Computed values

1. antifluorite Li2Te, +2.4% [111] uniaxial strain, lateral dimensions fixed: LDA conduction-band effective mass 0.36 m_e
2. auricupride (AuCu3), pressurized to 8 GPa: PBEsol DOS near EF (about ±0.2 eV) 0.268 states/eV per atom, shear modulus (VRH average) 67.52 GPa, VRH-averaged elastic modulus E 183.3 GPa, elastic stiffness coefficient c11 265.9 GPa, elastic stiffness coefficient c12 189.3 GPa, elastic stiffness coefficient c44 98.62 GPa; vs experimental value: AuCu3 (Pm-3m) at ambient pressure: C11 = 190.7 GPa (single crystal), C12 = 138.3 GPa (single crystal); AuCu3 (fcc, Fm-3m) at ambient pressure: Young's modulus = 114.74 GPa (polycrystal); AuCu3 (fcc, Pm-3m) at ambient pressure: C44 = 66.3 GPa (single crystal, ordered)
3. GaN: GW (G0W0 from PBE) computed Eg (direct) 3.120 eV; vs experimental value: band gap = 3.4 eV (wurtzite, optical)
4. SnSi3O8 in Immm, #71: SCAN conduction-band effective mass 0.36 m_e
5. Pt2Al3 in P-3m1, at 10 GPa: MEAM (force field) cell volume per atom 15 Å^3/atom
6. TaRuRhAl in P4mm: PBEsol DOS near EF (about ±0.2 eV) 0.588 states/eV per atom, ⟨vF⟩ 4.408 10⁵ m/s, shear modulus (VRH average) 95.36 GPa, VRH-averaged elastic modulus E 252.2 GPa, elastic stiffness coefficient c11 355.7 GPa, elastic stiffness coefficient c12 152.6 GPa
7. delta-WN in P-6m2, #187: PBE elastic Debye temperature θD 488.3 K
8. AlBNAs in R3m, -1% biaxial strain in the (0001) plane: LDA computed electronic band gap 0.1 eV